{"compound": "bcc vanadium", "method": "GGA-PBEsol", "atomic volume [Å^3/atom]": 13.0, "measured": "volume 13.85 Å³/atom (300 K, diffraction)"}
{"compound": "niobium disulfide", "space_group": "#194", "system": "2D form, 1 monolayer", "method": "DFT-LDA", "work function [eV]": 6.34}
{"compound": "GeN4Si2 (010)", "space_group": "#11", "system": "slab thickness = 7.5 Å", "method": "GGA-PBE", "VBM depth below vacuum [eV]": 5.82}
{"compound": "CsCl-type rubidium bromide (110)", "space_group": "#221", "system": "slab thickness = 17.3 Å", "method": "GGA-PBEsol", "E_vac − E_CBM [eV]": 1.55}
{"compound": "GeSi3O8", "space_group": "P-4", "system": "neutral Si vacancy (site 2 of 2), 24-atom cell, from the pure elements", "method": "GGA-PBE", "remark": "doubtful: it includes the strain energy of another functional's geometry", "E_f [eV]": 15.61}
{"compound": "SiSn", "space_group": "Imm2", "method": "GGA-PBEsol", "atomic volume [Å^3/atom]": 26.7}
{"compound": "hcp Sc", "space_group": "P63/mmc", "system": "(10-10) surface, 8.6 Å film", "method": "DFT-LDA", "remark": "doubtful: it includes the strain energy of another functional's geometry", "surface energy σ [J/m^2]": 1.34}
{"compound": "NiP4Pb3", "space_group": "#121", "method": "GGA-PBE", "theoretical E_gap [eV]": 0.00}
{"compound": "O6ScY3", "space_group": "#146", "method": "PW91", "theoretical E_gap [eV]": 4.59}
{"compound": "Al4As2InP3", "space_group": "#8", "system": "neutral vacancy on the P sublattice (next to 3 Al and 1 In), 30-site supercell", "method": "r²SCAN", "remark": "doubtful", "total spin magnetic moment of the cell [μ_B]": 0.334, "highest spin moment of any atom [μ_B]": 0.034}
{"compound": "CGeSi6 (010)", "space_group": "#8", "system": "slab thickness = 3.7 Å", "method": "GGA-PBEsol", "VBM depth below vacuum [eV]": 5.11}
{"compound": "Ga3O7P", "space_group": "#160", "method": "GW (G0W0 from PBE)", "theoretical E_gap [eV]": 6.14}
{"compound": "Lu2MgS4", "space_group": "#141", "system": "substitutional Au on the Mg site, on 1 of 4 sublattice sites", "method": "GGA-PBEsol", "unit-cell edge length a [Å]": 7.635, "average bond length at the dopant site (4 nearest neighbors) [Å]": 2.461, "atomic volume change ΔΩ/Ω0 [%]": -0.406}
{"compound": "tin monoxide", "system": "neutral vacancy on the O sublattice in a sheet, O-rich case, periodic cell with 36 atoms", "method": "DFT-LDA", "E_f [eV]": 4.22}
{"compound": "NbWGe2Si2", "space_group": "Amm2", "method": "GGA-PBE", "atomic volume [Å^3/atom]": 15.1}
{"compound": "Mo2S3Te", "space_group": "#156", "system": "neutral S self-interstitial, relative to the pure elements, supercell of 24 atoms", "method": "rev-vdW-DF2", "E_f [eV]": 1.30}
{"compound": "MgSe2Zn (11-20)", "space_group": "#156", "system": "slab thickness = 8.3 Å", "method": "GGA-PBE", "VBM depth below vacuum [eV]": 6.04}
{"compound": "S phase (Al2CuMg)", "system": "neutral Al self-interstitial, 32-site supercell", "method": "GGA-PBEsol", "N(E) within ~0.4 eV of EF [states/eV per atom]": 0.267}
{"compound": "Cs3CuO", "space_group": "#194", "system": "substitutional F on the O site, on 1 of 6 sublattice sites", "method": "GGA-PBEsol", "unit-cell edge length a [Å]": 7.811, "lattice constant c [Å]": 6.921, "average bond length at the dopant site (6 nearest neighbors) [Å]": 2.885, "atomic volume change ΔΩ/Ω0 [%]": 0.421}
{"compound": "low quartz (silica)", "system": "(0001)-oriented surface, slab thickness = 9.1 Å", "method": "r²SCAN", "surface energy σ [J/m^2]": 2.59, "measured": "SiO2 (quartz, P3121): mean surface energy 0.78 J/m² (powder)"}
{"compound": "Si7Sn", "space_group": "#215", "system": "substitutional In on the Si site (next to 4 Si), on 1 of 28 sublattice sites", "method": "revTPSS", "remark": "doubtful: it includes the strain energy of another functional's geometry", "energy of substitution [eV]": 0.99}
{"compound": "wurtzite gallium antimonide (11-20)", "space_group": "#186", "system": "slab thickness = 10.7 Å", "method": "DFT-LDA", "surface energy σ [J/m^2]": 0.58}
{"compound": "GeSi3Sn2", "space_group": "#8", "method": "PET-OMAD-S (machine-learned potential)", "atomic volume [Å^3/atom]": 24.6}
{"compound": "niobium tetratelluride", "space_group": "#124", "method": "GGA-PBEsol", "unit-cell edge length a [Å]": 6.487, "lattice constant c [Å]": 6.787, "D_calc [g/cm^3]": 7.015, "nearest-neighbor distance averaged over all atoms [Å]": 2.868, "separation of the closest pair of atoms [Å]": 2.868, "measured": "a = 6.499, c = 6.837 Å (tP10 subcell, subcell of the true structure)"}